Crystal, Symmetry, System, Theory, V/N [A^3/atom], measured
F3LiRa, "Pm-3m, #221", -, r2SCAN meta-GGA, 13.5, -
SbF3, C2, -, r²SCAN+rVV10, 16.6, SbF3 (Ama2): volume 16.76 Å³/atom (diffraction)
LaPd3Be, Pm-3m, -, DFT (PBEsol), 17.0, -
CHf3Sn, "Pm-3m, #221", -, DFT (PBEsol), 17.9, -
SbSr, "P63/mmc, #194", -, r2SCAN meta-GGA, 37.5, -
Ac3GaO6, "Cmc21, #36", -, r2SCAN meta-GGA, 17.4, -
Zr11Rh7, P1, -, r2SCAN meta-GGA, 19.2, -
Ta2Se3S3, P21/m, no spin, vdW-DF3-opt2, 20.6, -
Hf2AuSb3, P-4m2, -, r2SCAN meta-GGA, 22.7, -
CCl2ScY, "R3m, #160", -, r²SCAN+rVV10, 19.8, -
LiNaSe2Zn, "P3m1, #156", -, HSE06 hybrid DFT, 21.2, -
AuGaZr, "P-6m2, #187", -, r2SCAN meta-GGA, 18.5, -